First-principles data

ab initio molecular dynamics (r2SCAN, at a learned potential's melting point) run on La2InSi2 (No. 55) (remark: with its light atoms made heavier) finished: mean diffusion coefficient of the melt's atoms at the calculated melting point, by ab initio dynamics = 1.7 10⁻⁵ cm²/s
r²SCAN run on L10 MnPd (No. 123) finished: volume = 15 Å³/atom; vs measured: volume 14.84 Å³/atom (diffraction)
r²SCAN run on Zr5Sn3 (No. 193) finished: net moment = 0.0 μB/atom
r²SCAN run on V3N2(11-23) surface (No. 167) finished: work function = 4.3 eV